Within optB88-vdW, α-Zr is found to have a volume of 23 Å³/atom. Experiment gives it a volume of 23.28 Å³/atom (diffraction).